First-principles data

rhombohedral AgRbB<sub>2</sub>Br<sub>8</sub> (R-3) was studied in r2SCAN+rVV10, where its volume equals 27.1 A^3/atom.
triclinic C<sub>8</sub>H<sub>12</sub>O<sub>3</sub> (P-1) was studied in r2SCAN+rVV10, where its volume equals 8.3 A^3/atom. Experiment gives C8H12O3 (P-1) a volume of 8.85 Å³/atom (200 K, diffraction).